Calculated properties

When SnO(SO4) in C2/c is calculated with r2SCAN+rVV10, the mass density is 4.23 g cm⁻³ and the cohesive energy per atom is 4.54 eV per atom. We ran r2SCAN+rVV10 on 4H-PbI2 and found that its ε(0) is 16.2. As measured, PbI2 (P-3m1) has a static permittivity of 20.8. When RbNa2Bi in P6_3/mmc, #194 is calculated with r2SCAN+rVV10, the mass density is 3.70 g cm⁻³, the energy above the convex hull of competing phases is 114 meV per atom, the cohesive energy per atom is 1.80 eV per atom and the total DOS at the Fermi energy is 0.01 per eV per atom. When beta-ZrI2 is calculated with r2SCAN, the separation ΔE between the top valence band and the next lower band at the hole band edge is 0.45 eV, the smallest splitting between the lowest and next conduction bands near the conduction band minimum is 0.00 eV, the minimum splitting between the top two valence bands near the VBM is 0.20 eV, the larger of mean me* and mean mh* at the r²SCAN level is 1.02 m0 and the electron–hole directional contrast (r2SCAN) is 12.3. We ran r2SCAN+rVV10, averaged at 300 K on CdMnSe2 in P-4m2 and found that its average effective mass of holes is 2.52 m0. We ran r2SCAN+rVV10 on chalcopyrite AgGaS2 in I-42d, #122 and found that its mean atomic volume is 21.2 Å3/atom. As measured, it has a volume of 21.15 Å³/atom (diffraction). We ran r2SCAN+rVV10 on CsICl2 in R-3m and found that its mass density is 4.01 g cm⁻³, its energy above the convex hull of competing phases is -52 meV per atom and its cohesive energy per atom is 2.60 eV per atom. In the lab, it shows a density of 3.86 g/cm³. When Hg2SnSe4 in I-4, #82 is calculated with DD-RSH-CAM with spin-orbit coupling, the calculated excess of the smallest direct bandgap over the fundamental bandgap at the DD-RSH-CAM level is 0.00 eV. When RhZnSb in F-43m, #216 is calculated with r2SCAN+rVV10, the mass density is 8.69 g cm⁻³, the energy above the convex hull of competing phases is 122 meV per atom, the cohesive energy per atom is 3.78 eV per atom and the total DOS at the Fermi energy is 0.48 per eV per atom. When Na2S4O6·2H2O in C2, #5 is calculated with r2SCAN, the mean atomic volume is 13.3 Å3/atom. We ran DD-r2SCANH with spin-orbit coupling on BiCl3 in Immm and found that its calculated Eg is 2.86 eV. When B3 AlP is calculated with r2SCAN, of the electrons alone, the n is 2.707 and the birefringence is 0.000. As measured, it has a refractive index of 3.1 (sphalerite, 298 K, far infrared, below TO phonon (static)). We ran a calculation of effective masses (r2SCAN on HSE06's structure, without spin-orbit coupling) on In2O2(CO3) in Cmcm, #63 and found that its minimum eigenvalue of the hole effective-mass tensor is 1.21 m0, its largest principal effective mass of holes is 2.66 m0, its separation ΔE between the top valence band and the next lower band at the hole band edge is 0.36 eV, its minimum same-k energy spacing from the lowest conduction band to the next near the conduction band minimum in r²SCAN is 0.99 eV, its minimum splitting between the top two valence bands near the VBM is 0.12 eV and its energy of the lowest opposite-spin conduction state above the conduction band minimum is 0.00 eV. We ran PBEsol with the coupling to phonons on KBaCu2P2 in P-3m1, #164 and found that its linear specific heat coefficient is 3.89 mJ/(mol K²). When Ba5Sb4 in Cmce is calculated with r2SCAN+rVV10, the magnetic moment is 0.00 Bohr magnetons per atom. When Rh2Cu2Sb in R-3m is calculated with r2SCAN+rVV10, the magnetic moment is 0.00 Bohr magnetons per atom. We ran r2SCAN+rVV10 on Ca2InN in Cmcm, #63 and found that its current spin polarisation (positive for majority spin) is 0.0 %, its root mean square Fermi velocity is 4.68 10⁵ m/s, its minimum plasma energy ħω_p over all directions is 0.56 eV, its resistivity scaling figure of merit ρ0 × λ is 32.8 10⁻¹⁶ Ω m², its ρ × λ (best axis) is 16.9 10⁻¹⁶ Ω m² and its resistivity scaling figure of merit ρ0 × λ (worst axis) is 461.0 10⁻¹⁶ Ω m². We ran r2SCAN on NaSbSe2 in C2/c, #15 and found that its mean atomic volume is 27.4 Å3/atom. When Cs2TeS2 in Imm2, #44 is calculated with r2SCAN+rVV10, the mean atomic volume is 35.0 Å3/atom. When InSn2IBr4 in I4/mcm, #140 is calculated with r2SCAN+rVV10, the separation ΔE between the top valence band and the next lower band at the hole band edge is 0.49 eV, the smallest splitting between the lowest and next conduction bands near the conduction band minimum is 0.84 eV and the minimum splitting between the top two valence bands near the VBM is 0.00 eV. When Li3ScF6 in P321 is calculated with r2SCAN, the ΔEf is -3.58 eV per atom. We ran r2SCAN on KTaOF4 in Immm, #71 and found that its mass density is 3.97 g cm⁻³, its energy above the convex hull of competing phases is 24 meV per atom and its cohesive energy per atom is 5.57 eV per atom. When NaCuMnS2 in P3m1, #156 is calculated with r2SCAN+rVV10, the m*_DOS,e is 4.45 m0, the m*e along the lightest axis is 1.71 m0, the heaviest principal electron mass is 7.19 m0, the energy separation to the next conduction band at the CBM is 0.09 eV, the density of states effective mass of holes mdh is 1.91 m0 and the minimum eigenvalue of the hole effective-mass tensor is 0.57 m0. We ran PBEsol on antiperovskite Ca3PbN and found that its ΔEf is -0.83 eV per atom.